Computed values

crystal, space group, case, method, remark, result, lab value
ZrAgZn2, "F-43m, No. 216", -, MACE-MPA-0 (machine-learned potential), without LO-TO splitting, top zone-centre optical mode 180 1/cm, -
ε-triiron nitride, -, -, DFT-r2SCAN, -, net magnetization 1.80 μB per atom, saturation moment per atom = 1.51 μB (average per Fe atom)
indium niobate, "I4_1/a, No. 88", -, HSE06+BSE, -, E_B of the lowest-lying direct exciton 0.456 eV; RI at 589 nm (incl. excitons) 2.279, -
AuBS2, "P2_1, No. 4", -, PET-OMAD-S (machine-learned potential), -, bulk modulus B_0 63 GPa, -
RhAsSe, "P2_13, No. 198", at 10 GPa, PET-OMat-S (machine-learned potential), -, minimum optical phonon frequency ω_min at the Γ point (imaginary modes negative) 121.4 1/cm, -
NbCr2, "I4_1/amd, No. 141", -, PET-OMat-S (machine-learned potential), -, volume per atom 14.0 Å³ per atom, NbCr2 (Fd-3m): volume = 14.13 Å³/atom (diffraction)
ScZrSi4, "F-43m, No. 216", -, r2SCAN+SOC, -, E_form -0.24 eV atom⁻¹, -
CaTlSeI, "R3m, No. 160", -, DFT (LDA), doubtful, electron effective mass 1.37 m₀, -
Sc3HfTi2P6, C2/m, -, DFT-PBEsol, -, "near-Fermi-level density of states (DOS, window half-width ≈ 0.4 eV) 0.424 states/eV per atom", -
SrCaSn2O6, Amm2, -, EV93, doubtful, hole effective mass m_h* harmonically averaged over directions 3.268 m₀, -
TiRuCu2, "P4/mmm, No. 123", -, DFT-HSE06, -, minimum optical phonon frequency ω_min at the Γ point (imaginary modes negative) 164.1 1/cm, -
Li2GaBSe4, "I-4, No. 82", -, DFT-PBEsol, -, bulk modulus B_0 46 GPa, -
ordered Ta2.5Nb1.5Pt, "Amm2, No. 38", -, DFT-r2SCAN, -, "near-Fermi-level density of states (DOS, window half-width ≈ 0.4 eV) 0.987 states/eV per atom; largest normal-mode wavenumber at the simulation cell's Brillouin-zone center 223.7 1/cm; Ta4Pt–Nb4Pt mixing energy (Fmmm endmembers as reference) 1.146 meV/atom", -
tetragonal scheelite bismuth vanadate, "I4_1/a, No. 88", -3% biaxial strain in the (110) plane, DFT-PBEsol, -, minimum optical phonon frequency ω_min at the Γ point (imaginary modes negative) 76.01 1/cm; average electronic part of the relative permittivity 7.497; long-wavelength refractive index n_∞ averaged over polarisation directions 2.738, "unstrained BiVO4 (phase not stated): refractive index = 2.45 (at 670 nm, mean index)"
GdCuO2, "P6_3/mmc, No. 194", -1% biaxial strain in the (0001) plane, MACE-MPA-0 (machine-learned potential), -, E_strain 1.798 meV/atom; mean in-plane normal stress in the tension-positive convention -1.773 GPa, -
Y4Zr3TaAs4, "C2/m, No. 12", -, DFT-PBEsol, -, E_form -1.03 eV atom⁻¹, -
ordered CuIn0.2Al0.8, "P4/mmm, No. 123", -, MACE-MPA-0 (machine-learned potential), doubtful: it relaxed to a cell whose proportions differ from the given one's by over 8%, c11 89.17 GPa; c12 100.2 GPa; c13 92.37 GPa; c33 112.0 GPa; c44 21.69 GPa, -
ordered PbS0.25Se0.5Te0.25, "P4/mmm, No. 123", +0.5% biaxial strain in the (001) plane, ωB97X, -, theoretical smallest direct gap 4.279 eV, -
LuNbN2, "P6_3/mmc, No. 194", -, PET-MAD-S 1.6 (machine-learned potential), -, c44 163.2 GPa; Voigt-Reuss-Hill Poisson ratio ν_VRH 0.199; longitudinal wave speed c_L in a polycrystal 6.388 km s⁻¹; polycrystalline shear wave velocity 3.915 km s⁻¹; θ_D^el 567.2 K, -
Zr4C3N, Pm-3m, on the lattice of Ti4C3N, BEEF-vdW, -, theoretical VBM–CBM gap 0.00 eV, -
As3O4I, "P4/mmm, No. 123", -, OFR2, -, volume per atom 14.6 Å³ per atom, -
K2YBiTe4, P2/m, -, DFT-PBEsol, -, volume per atom 35.2 Å³ per atom, -
MnNi5, "Cmmm, No. 65", -, MEAM (force field), without LO-TO splitting, top zone-centre optical mode 317 1/cm, -
SrHOBr, "P3m1, No. 156", -, DFT-HSE06, -, theoretical VBM–CBM gap 5.55 eV, -
BaGeTeO6, "P-6c2, No. 188", -, vdW-DF2, without LO-TO splitting, top zone-centre optical mode 646 1/cm, -
ordered Al0.75Ga0.25O, "P1, No. 1", +2.4% uniaxial strain along [001], HSE12, -, theoretical smallest direct gap 3.961 eV, -
ordered NiGa0.5Al0.5, "Fm-3m, No. 225", -, DFT (LDA), without LO-TO splitting, top zone-centre optical mode 318 1/cm, -
SrPt2ZnCd, "I-4m2, No. 119", -, M06-SX, -, "near-Fermi-level density of states (DOS, window half-width ≈ 0.2 eV) 0.281 states/eV per atom", -
Ti2Mo, "C2/m, No. 12", -, DFT-r2SCAN, -, volume per atom 16.4 Å³ per atom, -
Cs2TaOBrCl4, I4mm, -, DFT (LDA), -, hole effective mass m_h* harmonically averaged over directions 0.925 m₀; Cs2TaOCl5–Cs2TaOBr5 mixing energy (I4mm endmembers as reference) 1.653 meV/atom, -
V3GaO8, Cm, -, r2SCANh, -, volume per atom 11.3 Å³ per atom, -
vanadium digermanide, "I4/mmm, No. 139", -, BEEF-vdW, -, theoretical VBM–CBM gap 0.00 eV, -